PET-MAD-S 1.6 (machine-learned potential) run on GeSi3 [P-6m2], -1% biaxial strain in the (0001) plane finished: average volume per atom = 20.4 Å^3/atom
GGA-PBEsol run on AlCdPt2 [P4/mmm] finished: heat of formation = -0.74 eV atom⁻¹
AM05+U run on NiCu2SiO4 [P2/m], +1.6% strain along [001], no Poisson relaxation finished: net magnetization = 0.25 μ_B/atom
r2SCAN+rVV10 run on 2H-stannic sulfide, uniaxial strain ε = +1.6% along [11-20] finished: average volume per atom = 23.2 Å^3/atom
r²SCAN run on brookite titanium(IV) oxide, uniaxial strain ε = +0.8% along [001] finished: a-axis length = 5.124 angstrom, unit cell dimension b = 9.161 angstrom, cell parameter along the c axis = 5.498 angstrom, density = 4.111 g/cm³, ⟨d_NN⟩ = 1.877 angstrom, shortest O–neighbor distance in the first coordination shell = 1.858 angstrom; vs experiment: TiO2 (Pbca): a = 5.138 Å (single crystal, 298 K, single-crystal X-ray diffraction, on the paper's own axes); unstrained TiO2 (brookite, Pbca): density 4 g/cm³ (arkansite variety, rounded value)
GGA-PBEsol run on ordered MgTe0.5Se0.5 [Pmc2_1] finished: average volume per atom = 29.6 Å^3/atom
DFT-LDA run on Lu2Si2O7 [C2/m] finished: average volume per atom = 12.3 Å^3/atom; vs experiment: volume 12.51 Å³/atom (293 K, diffraction)
PET-OMat-S (machine-learned potential) run on LuCoIrGe2 [I-4m2], on the lattice of LaCoIrGe2 finished: softest optical mode frequency at q = 0 (negative if unstable) = 56.67 1/cm
PET-OMAD-S (machine-learned potential) run on B2PSb [R3m] finished: heat of formation = 0.10 eV atom⁻¹
GGA-PBEsol run on fluorite-type barium dichloride finished: average volume per atom = 31.4 Å^3/atom; vs experiment: volume 32.95 Å³/atom (diffraction)
HSEsol+SOC run on PtLaAg [P4/nmm] finished: density of states within about 0.2 eV of the Fermi energy = 0.369 states/eV per atom
SG4 run on SnScMg2 [P4/mmm], +1.2% (001) biaxial strain (remark: without LO-TO splitting) finished: ω_max(Γ) = 270 1/cm